| crystal | symmetry | case | functional | remark | result | experimental value |
|---|---|---|---|---|---|---|
| Hg2Zn3S2Te3 | Imm2, No. 44 | +2% strain along [100], no Poisson relaxation | r2SCAN | - | theoretical smallest direct gap 0.332 eV | - |
| LiZrIrSn | F-43m | - | WC | - | theoretical smallest direct gap 1.963 eV | - |
| ZnGa4P4S | R3m, No. 160 | - | DD-PBE0 | - | theoretical smallest direct gap 2.254 eV | - |
| Sc5GaN6 | P2/m, No. 10 | - | LDA | - | theoretical smallest direct gap 0.149 eV | - |
| ordered Mg0.25Zn0.75S | P-43m, No. 215 | under biaxial strain of -4.5% in the (001) plane, other dimensions fixed | evGW0@PBEsol | - | theoretical smallest direct gap 4.114 eV | Mg0.25Zn0.75S (alloy, P63mc): band gap 3.95 eV (film, 300 K, optical transmission) |
| Ca3Sc4O9 | R3, No. 146 | - | r2SCAN | - | theoretical smallest direct gap 4.569 eV | - |
| CsCuSe | Cmcm | +1.2% uniaxial strain along [100] | PBE0+SOC | - | theoretical smallest direct gap 3.405 eV; energy relative to the unstrained cell 0.269 meV/atom; uniaxial stress, positive in tension 0.192 GPa | - |
| MgCd4S3Te2 | R3m, No. 160 | lattice parameters set to MgZn4S3Te2 values | HSEsol | - | theoretical smallest direct gap 1.080 eV | - |
| CaCd2ZnSe4 | R3m, No. 160 | 4 GPa | DSH+SOC | - | theoretical smallest direct gap 2.316 eV | - |
| Li7O2Cl3 | I4/mmm, No. 139 | - | HSE06 | - | theoretical smallest direct gap 6.866 eV | - |
| RbLiGeF6 | P312, No. 149 | - | RS-DDH | - | theoretical smallest direct gap 12.38 eV | - |
| ordered Mg0.25Zn0.75O | P-4m2, No. 115 | - | TPSS | - | theoretical smallest direct gap 1.244 eV | Mg0.25Zn0.75O (alloy, wurtzite, P63mc): band gap 3.8 eV (film, 300 K, optical absorption) |
| Cs2HgFBr3 | Immm | - | LDA | - | theoretical smallest direct gap 2.114 eV | - |
| Pb4Zn2Se3Te3 | Cm, No. 8 | lattice parameters set to Pb4Cd2Se3Te3 values | AM05 | - | theoretical smallest direct gap 0.515 eV | - |
| Cu2SnS3 | Imm2 | - | HISS | doubtful | theoretical smallest direct gap 1.156 eV | - |
| Zn2As2O7 | C2/c, No. 15 | - | HSE06 | - | theoretical smallest direct gap 4.177 eV | - |
| Cd2InPN4 | Pmn2_1, No. 31 | - | r2SCAN+rVV10 | - | theoretical smallest direct gap 0.562 eV | - |
| In2Ga4AlP7 | Imm2, No. 44 | +2% [100] uniaxial strain | HISS | - | theoretical smallest direct gap 2.129 eV | - |
| MgZrIrIn | F-43m, No. 216 | - | HSE06 | - | theoretical smallest direct gap 1.874 eV; hole mass (harmonic mean over directions) 0.522 m_e; shear modulus (Hill average) 58.64 GPa; Young's modulus (Hill average) 154.9 GPa; elastic constant C11 178.0 GPa; elastic constant C12 127.7 GPa | - |
| monoclinic Cu2GeS3 | Cc, No. 9 | -1.5% biaxial strain parallel to (001) | HSE06 | - | theoretical smallest direct gap 1.366 eV; energy relative to the unstrained cell 4.105 meV/atom; mean in-plane stress, positive in tension -2.400 GPa | unstrained Cu2GeS3 (Cc): band gap 1.59 eV (exciton photoluminescence) |
| BaMgO2 | P3121 | - | PBEsol0 | - | theoretical smallest direct gap 5.588 eV | - |
| ZrPtO4 | I4_1md, No. 109 | lattice parameters set to TiPtO4 values | HSE06 | - | theoretical smallest direct gap 3.184 eV | - |
| Sr2MgSb2 | Cmc2_1, No. 36 | -2.4% strain along [001], no Poisson relaxation | r2SCAN+SOC | - | theoretical smallest direct gap 1.245 eV | - |
| SnS2 | Fd-3m | - | HISS | - | theoretical smallest direct gap 2.561 eV | SnS2 (CdI2 type, P-3m1): smallest direct gap 2.88 eV (single crystal, forbidden direct transitions, optical absorption) |
| chalcopyrite BeSiN2 | - | - | GLLB-SC | - | theoretical smallest direct gap 6.092 eV | - |
| MgCd4Se5 | I-4m2 | on the lattice of MgCd4S5 | HSE06 | - | theoretical smallest direct gap 2.208 eV | - |
| Sn2HfSiO8 | Cmm2, No. 35 | - | WC | - | theoretical smallest direct gap 1.883 eV | - |
| Cd3Mg2STe4 | R3m, No. 160 | - | r2SCAN | - | theoretical smallest direct gap 0.924 eV | - |
| SrCaBi2O6 | R3, No. 146 | -1.5% biaxial strain parallel to (10-10) | r2SCAN | - | theoretical smallest direct gap 2.740 eV | - |
| BaSO3 | P2_1/m, No. 11 | lattice parameters set to BaSeO3 values | HISS | - | theoretical smallest direct gap 6.602 eV | - |
| In7NP6 | I-4m2, No. 119 | - | DD-r2SCANH | - | theoretical smallest direct gap 1.002 eV | - |
| SrLa2S2F4 | I4/mmm | -0.5% biaxial strain in the (001) plane | GW (G0W0@HSE06) | - | theoretical smallest direct gap 3.590 eV | - |